Computed values

Formula & Space group & Functional & Remark & E_f [eV/atom] & measured \\
\hline
orthorhombic ZrTiO4 & Pmmm & rSCAN & doubtful: it includes the strain energy of another functional's geometry & -3.50 & ZrTiO4 (alloy, Pbcn): formation enthalpy = -2024 kJ/mol (298 K, oxide-melt solution calorimetry) \\